Computed values

When rock-salt chromium(III) nitride is calculated with DFT-PBE (remark: not the ground state), the density of states N(E) averaged over approximately EF ± 0.2 eV is 1.105 states/eV per atom, the average Fermi velocity is 2.156 10⁵ m/s, the spin polarisation near the Fermi level is 73.29 % and the largest local spin magnetic moment μ_spin is 2.515 μB. Measurements on it find an ordered moment of 2.4 μB (for Cr, in the orthorhombic phase below the Néel point, by neutron diffraction).

When Sn₂Si₃Ge₅ [R3m, No. 160] (-0.75% biaxial strain in the (11-20) plane) is calculated with DFT-PBE, the atomic volume is 24.7 A^3/atom.